DFT results

At the DFT-HSE06 level, the (110) surface of TaNbMoMn (F-43m) (6.6 Å film) shows a calculated band-gap energy of 0.00 eV.
According to DFT-PBEsol, PdAg (P-6m2) has a calculated band-gap energy of 0.00 eV.
According to r2SCAN+rVV10, CaNi2Pd2Ga6 (Amm2) has a calculated band-gap energy of 0.00 eV.
At the HSE06+D3 level, a two-dimensional structure of ordered W0.5Mo0.5S1.5Se0.5 (P2/m) (1L nanosheet) shows a calculated band-gap energy of 2.20 eV.
According to WC, the (010) surface plane of Rh3CuZn2 (Cmmm) (18.9 Å slab) has a calculated band-gap energy of 0.00 eV.
At the DFT-HSE06 level, the (100) surface of SrPdZnGe2 (I-4m2) (8.5 Å film) shows a calculated band-gap energy of 0.00 eV.
At the DFT-PBEsol level, the (10-10) surface plane of Ca3AuSn3Ge2 (P-62m) (13.0 Å slab) shows a calculated band-gap energy of 0.00 eV.
According to r2SCAN+rVV10, ordered Ta1.5Nb1.5B4 (P-1) has a calculated band-gap energy of 0.00 eV.
At the DFT-HSE06 level, Sc5SnBi4 (I4/m) shows a calculated band-gap energy of 0.00 eV.
At the TM level, SrPb3Sb2O (Imm2) (remark: doubtful: the gap is so narrow that the bands may be crossed or inverted) shows a calculated band-gap energy of 0.07 eV.
At the DFT-HSE06 level, AgSb3Te4 (I4/mmm) shows a calculated band-gap energy of 0.00 eV.
At the HSE12s level, the (11-20) surface plane of LaScSe2 (R-3m) (4.0 Å slab) shows a calculated band-gap energy of 0.00 eV.
At the DFT-PBEsol level, Hf2In5 (P4/mbm) shows a calculated band-gap energy of 0.00 eV.
At the DFT-HSE06 level, the (001) surface of Gd2SCl4 (C2/c) (10.3 Å film) shows a calculated band-gap energy of 4.39 eV.
According to HISS, ScInS3 (Cmc21) has a calculated band-gap energy of 3.31 eV.
At the DFT-HSE06 level, Au5Sn (R32) shows a calculated band-gap energy of 0.00 eV. Experimentally, Au5Sn (R32) has a band gap of 0 eV (a metal, no gap).
At the DFT-PBEsol level, the (11-20) surface plane of ZrIrAs (P-6m2) (4.3 Å slab) shows a calculated band-gap energy of 0.00 eV.
At the HSEsol level, ordered PbSe0.75Te0.25 (Fmmm) shows a calculated band-gap energy of 0.60 eV.
According to DFT-r2SCAN, Zn3V2O8 (R-3m) has a calculated band-gap energy of 3.06 eV. Experimentally, Zn3V2O8 (Cmce) has a band gap of 2.96 eV (powder, UV-vis absorption edge with integrating sphere).
According to HISS, the (001) surface plane of MgScPt (Pnma) (4.1 Å slab) has a calculated band-gap energy of 0.00 eV.
According to DFT-PBEsol, the (010) surface of Y2NiGe6 (Amm2) (7.9 Å film) has a calculated band-gap energy of 0.00 eV.
At the DFT-HSE06 level, LiCaBi (Pnma) shows a calculated band-gap energy of 1.07 eV.
According to DFT-HSE06, the (100) surface plane of KCaAs (P4/nmm) (7.6 Å slab) has a calculated band-gap energy of 1.30 eV.
According to PBEsol+SOC, Fe3Ni2 (Pmna) has a calculated band-gap energy of 0.00 eV.